compound; symmetry; system; lab value; functional; remark; result
Mo6InS8; R-3; -0.75% biaxial strain in the (0001) plane; -; r2SCAN; -; calculated Eg 0.00 eV
In2GaAl3N6; Cm; (001) biaxial strain, ε = -1.5%; -; PBEsol; -; calculated Eg^dir 1.699 eV
Cs3Bi2Br9 (cesium bismuth bromide); P-3m1; +1.5% uniaxial deformation along [1-100]; Cs3Bi2Br9 (P-3m1): band gap = 2.56 eV (undoped); HSE06@PBE; -; calculated Eg^dir 3.121 eV
Au8S; F-43m; -; -; PET-OMAD-S (machine-learned potential); -; energy per atom referenced to the Immm structure 64.48 meV/atom
Zr3Ta3Sb4; Amm2; -; -; PET-OMat-S (machine-learned potential); -; lowest zone-center optical phonon frequency (negative if imaginary) 63.86 cm⁻¹
HfV2Nb2N5; R3m; -; -; PET-MAD-S 1.6 (machine-learned potential); -; ΔEf -1.31 eV atom⁻¹
calcite-type sodium nitrate; -; (11-20) biaxial strain, ε = -0.75%; -; LDA; doubtful; harmonic mean of the directional hole effective masses 6.559 m₀
InGaTe2; I4/mcm; -; -; PBEsol; without LO-TO splitting; ω_max(Γ) 219 cm⁻¹
Pt2SnSi; Pmn2_1; ε_biax = +2% in the (001) plane, all other strains zero; -; PBEsol; doubtful; energy relative to the unstrained structure 14.49 meV/atom
InGa3Te2Se2; P3m1; -; -; PBE+D4; -; ΔEf -0.38 eV atom⁻¹
ZnCo2S4; Fd-3m; (110) biaxial strain, ε = +1.2%; -; PBEsol; doubtful; electron effective mass 0.60 m₀
In3GaTe4; Cm; -; -; HSE06@PBE; -; calculated Eg 0.22 eV
TaNbS8; P422; -; -; PBE; without LO-TO splitting; ω_max(Γ) 368 cm⁻¹
Cd2HgZnTe4; Cm; -; -; PBEsol; -; calculated Eg 0.00 eV
Ti5Nb; Pmmm; +2.4% biaxial strain in the (010) plane, other dimensions held; -; optB88-vdW; doubtful; energy relative to the unstrained structure 16.03 meV/atom
InGaO3; R-3; (0001) biaxial strain, ε = +1.6%; -; PBE+D3(BJ); -; harmonic mean of the directional hole effective masses 1.903 m₀
TlGaBi2; P4/mmm; at 6 GPa; -; LAK; doubtful; mean density of states in a window of roughly ±0.2 eV centred on EF 0.390 states/eV per atom
WMoN2; Pmm2; -1.5% uniaxial deformation along [100]; -; LDA; -; "mean density of states in a window of roughly ±0.2 eV centred on EF 0.498 states/eV per atom; mean Fermi velocity ⟨vF⟩ 5.747 10⁵ m/s; energy relative to the unstrained structure 4.329 meV/atom; uniaxial tensile stress (negative in compression) -9.341 GPa"
MgY2NiLi; Cmmm; -; -; revPBE; -; mean density of states in a window of roughly ±0.2 eV centred on EF 0.706 states/eV per atom
cubic lanthanum aluminate; -; -; LaAlO3 (R-3c): band gap = 5.6 eV (single crystal, optical measurement); WC; -; calculated Eg 3.45 eV
CuInAsCl; R3m; -; -; PBE+D3(BJ); -; "mass per unit volume 6.023 g cm⁻³; avg. NN distance rNN 2.605 Å; cell parameter a 3.277 Å; cell parameter along the c axis 25.69 Å; mean bond length between the In site and its 6 nearest neighbours 2.714 Å"
Ga5AlPAs5; P3m1; +0.5% uniaxial deformation along [1-100]; -; SevenNet-0 (machine-learned potential); -; atomic volume 23.3 Å³ per atom
SnGeO4; Cmmm; strained +0.75% in shear between [100] and [001]; -; PBEsol; -; lowest zone-center optical phonon frequency (negative if imaginary) 114.4 cm⁻¹
Gd2Mo4Si5; Ibam; -; -; PBE+U; -; atomic volume 16.6 Å³ per atom